monoclinic VF4 (No. 14), AFM, alternating (001) planes
functional: r2SCAN+D3(BJ)
volume: 12.2 Å³/atom
lab value: VF4 (P21/c): volume = 12.83 Å³/atom (diffraction)

cubic Lu2CaO4 (No. 227)
functional: DFT (r2SCAN)
volume: 15.1 Å³/atom
lab value: Lu2CaO4 (Pnma): volume = 13.29 Å³/atom (diffraction)

Cd3ZnTe4 (R3m)
functional: Stillinger-Weber (force field)
volume: 32.4 Å³/atom

rhombohedral Pt4GeSe5 (No. 166)
functional: DFT (r2SCAN)
volume: 18.6 Å³/atom